Calculated properties

Q: What does PET-MAD-S 1.6 (machine-learned potential) give for SnSi7 [I-42m]?
A: The bulk modulus is 79 GPa.

Q: What does r²SCAN give for Ga<sub>4</sub>N<sub>3</sub>P [No. 215]?
A: The bulk modulus is 153 GPa.

Task: estimate the PBE result for WC-type NbN.
Answer: bulk modulus 314 GPa
Experiment gives NbN (hexagonal epsilon-NbN, P63/mmc) a bulk modulus of 373.3 GPa (ceramic, 300 K, ultrasonic interferometry).

Task: estimate the SevenNet-0 (machine-learned potential) result for PtAgCu2 [C2/m].
Answer: bulk modulus 137 GPa